Computed values

| compound | space group | case | functional | remark | highest phonon wavenumber at q = 0 (without LO–TO splitting) [1/cm] | measured |
|---|---|---|---|---|---|---|
| nickel monosilicide (NiSi) | Pmmn, No. 59 | +1.12% shear strain between [001] and [010] | HSE06 hybrid DFT | without LO-TO splitting | 420 | NiSi (Pnma): highest zone-centre phonon = 398 cm⁻¹ (film, Raman scattering at room temperature) |
| scandium disilicide (ScSi2) | Cmcm, No. 63 | - | r2SCAN meta-GGA | without LO-TO splitting | 454 | - |
| Ag4BC | P4/mmm, No. 123 | - | PET-OMat-S (machine-learned potential) | without LO-TO splitting | 294 | - |
| Na2LaBiS4 | P2/m | +1.5% uniaxial strain along [100], other dimensions held | r2SCAN meta-GGA | without LO-TO splitting | 262 | - |
| Pd7Li | Fm-3m, No. 225 | - | PET-MAD-S 1.6 (machine-learned potential) | without LO-TO splitting | 319 | - |
| ordered Zn0.2Cd0.8S0.2Se0.8 | Imm2, No. 44 | +1.5% shear strain between [100] and [010] | r2SCAN meta-GGA | without LO-TO splitting | 270 | - |
| MnGa2Al6 | P-62m, No. 189 | - | DFT (PBEsol) | without LO-TO splitting | 327 | - |
| In4N2PSb | P3m1, No. 156 | -2% biaxial strain in the (0001) plane | DFT (PBEsol) | without LO-TO splitting | 490 | - |
| ordered Ga0.2Al0.8N | Immm, No. 71 | - | PET-OMat-S (machine-learned potential) | without LO-TO splitting | 756 | - |
| Mn2CoAl | F-43m, No. 216 | +1.5% shear strain between [110] and [001] | r2SCAN meta-GGA | without LO-TO splitting | 345 | - |
| Ti3NiPd2Ge3 | Amm2, No. 38 | +4.5% uniaxial strain along [100], other dimensions held | DFT (PBEsol) | without LO-TO splitting | 265 | - |
| A15 V3Sn | - | +1% biaxial strain in the (001) plane | DFT (PBEsol) | without LO-TO splitting | 269 | - |
| CrFeCoGa | F-43m, No. 216 | on the lattice of CrFeCoSi | r2SCAN meta-GGA | doubtful: the cells may be in different spin or electronic states, so their differences needn't come from the stated change; without LO-TO splitting | 338 | - |
| Ba3Ag2Cd2As4 | P-3m1, No. 164 | on the lattice of Ba3Au2Cd2As4 | HSE06 hybrid DFT | without LO-TO splitting | 175 | - |
| ZrRuN | P4/nmm, No. 129 | - | MACE-MPA-0 (machine-learned potential) | without LO-TO splitting | 486 | - |
| TiGeO4 | I-4m2, No. 119 | -2.4% biaxial strain in the (110) plane | SG4 | without LO-TO splitting | 757 | - |